DFT results

HSE06 predicts that trigonal Ba₃HfSnPbO₉ in #156 has a calculated min. direct gap of 3.090 eV.
optB88-vdW predicts that orthorhombic Fe₂InPb in #44 has a magnetic moment of 1.00 μB/atom.
LDA gives tetragonal V₃Si₂ in #127 an average volume per atom of 12.6 Å³ per atom.
r2SCAN gives BaPt4Cd in F-43m (remark: without LO-TO splitting) a highest optical phonon frequency at Γ of 196 cm-1.
PET-OMAD-S+D3(BJ) (machine-learned potential) gives cubic HgTe in #216 (under uniaxial strain of -1% in the [111] direction) an average volume per atom of 33.3 Å³ per atom. In experiments on unstrained HgTe (F-43m), the volume is 33.85 Å³/atom (diffraction).
RPA@r2SCAN gives rhombohedral Na₂H₆GeO₆ in #148 (remark: doubtful: it includes the strain energy of another functional's geometry) a formation energy per atom of -1.41 eV/atom.
PBEsol gives orthorhombic ScGa₂N₃ in #71 (in the unit cell of ScIn₂N₃) a calculated band gap of 0.36 eV.
HSE06 gives tetragonal Ir₂Ag in #139 a formation energy per atom of 0.29 eV/atom.
PET-MAD-S 1.6 (machine-learned potential) gives ThO2 in Fm-3m (at 3 GPa) an average volume per atom of 14.4 Å³ per atom. Experimentally, ThO2 (Fm-3m) at ambient pressure has a volume of 14.63 Å³/atom (diffraction).
PBEsol predicts that rhombohedral CsNa₂BiBr₆ in #146 has an average volume per atom of 34.8 Å³ per atom.
LDA predicts that triclinic Cu₂InAlTe₂Se₂ in #1 has an average volume per atom of 24.9 Å³ per atom.
HSE06 gives tetragonal V₂Pb in #139 (in the unit cell of Ta₂Pb) (remark: without LO-TO splitting) a highest optical phonon frequency at Γ of 190 cm-1.
PBEsol+SOC gives orthorhombic TiCrRu₅Ir in #38 (remark: doubtful: it includes the strain energy of another functional's geometry) an enthalpy of mixing ΔH_mix from the P4/mmm end members TiCrIr₆ and TiCrRu₆ of -19.04 meV per atom.
optPBE-vdW gives monoclinic YLu₃Sb₂S₂ in #8 (remark: doubtful: it includes the strain energy of another functional's geometry) a formation energy per atom of -1.49 eV/atom.
r2SCAN gives rhombohedral BaCaPBr in #160 (remark: without LO-TO splitting) a highest optical phonon frequency at Γ of 246 cm-1.
r2SCAN gives chalcopyrite CuBS₂ (under uniaxial strain of -1% in the [110] direction) a cell length a of 4.962 Å, a lattice constant c of 9.091 Å, a density ρ of 4.110 g cm⁻³, a nearest-neighbor distance averaged over all atoms of 2.021 Å, a d_min(S–first shell) of 1.944 Å and a longest S–X distance (X = first-shell neighbor) of 1.950 Å. In experiments on unstrained CuBS2 (I-42d), a = 5.044, c = 8.947 Å (powder X-ray diffraction).